Calculated properties

formula  space group  case  experiment  theory  remark  mean atomic volume [Å³/atom]
NaSmTe2  R-3m  -  -  SevenNet-l3i5 (machine-learned potential)  -  33.1
NiPt2Ta  No. 139  -  -  r2SCAN  -  14.5
IrTi  No. 123  -  volume = 15.21 Å³/atom (diffraction)  PBEsol  -  14.6
ordered PdAl0.5Ga0.5  No. 123  1 + 1 superlattice  -  HSE06  -  14.4
Ir2W  No. 12  -  -  PET-OMAD-S (machine-learned potential)  -  14.5
Bi4TeSeS  R-3m  2 + 2 superlattice  -  rVV10  -  32.4
In3AuLa  No. 107  -  -  vdW-DF3-opt1  -  25.0
ordered Ta2.5Nb2.5Mn  No. 51  2 + 2 superlattice  -  PBEsol  -  16.4
Al2Pt2LaAg  No. 164  -  -  HSE06  -  19.3
InTe  No. 194  -  InTe (Fm-3m): volume = 29.22 Å³/atom (diffraction)  optPBE-vdW  -  32.2
SiGeO4  I-4  1 + 1 superlattice  -  rigid-ion Morse (force field)  doubtful  18.9
GaAlHgNi3  No. 47  1 + 1 superlattice  -  SevenNet-0 (machine-learned potential)  -  13.3
IrRh2Al3  P4/mmm  -  -  HSE12s  -  13.0
Zr2TiSnS2Se6  Cm  1 + 1 superlattice  -  r²SCAN+D3(BJ)  -  24.4
AgAuCu4  Amm2  1 + 1 superlattice  -  PBEsol  -  13.4
Sn2MgCaO6  No. 38  1 + 1 superlattice  -  r2SCAN  -  11.5
Pd4Mn2SiGe  No. 38  1 + 1 superlattice  -  PBEsol  -  14.5
TiCdO3  No. 161  -  TiCdO3 (Pna21): volume = 11.03 Å³/atom (diffraction)  r2SCAN  -  11.3
Bi2HgZnSr2Na2  No. 115  2 + 2 superlattice  -  PBEsol  -  29.0
Cd5Ag  No. 123  -  -  PET-OMat-S (machine-learned potential)  -  21.5
MoSnO4  No. 109  -  -  PBEsol  -  11.8
SrCaO2  P-3m1  3 + 3 superlattice  -  rigid-ion Morse (force field)  -  15.2
SnNiSb2  No. 156  -  -  PBEsol  -  27.4
TmCsO2  No. 166  -  -  HSE06  -  18.0
WReTe4  No. 187  1 + 1 superlattice  -  rev-vdW-DF2  -  25.6
SnInMnMo3C2  No. 156  1 + 1 superlattice  -  PET-OMat-S (machine-learned potential)  -  14.2
SrSiO3  Pm-3m  -  SrSiO3 (C2/c): volume = 14.87 Å³/atom (293 K, diffraction)  rigid-ion Morse (force field)  -  10.5
Sc4Te2SeS  No. 160  2 + 2 superlattice  -  PET-OMAD-S (machine-learned potential)  -  21.1
Rh2Ti3Zr3Hf4  No. 166  1 + 1 superlattice  -  SevenNet-0 (machine-learned potential)  -  19.8
ErKO2  No. 166  -  volume = 15.78 Å³/atom (diffraction)  PBEsol  -  15.5
Co2Pt4WMo  No. 12  2 + 2 superlattice  -  PBEsol  -  13.8
PtCoLa  No. 74  -  -  PBEsol  -  20.2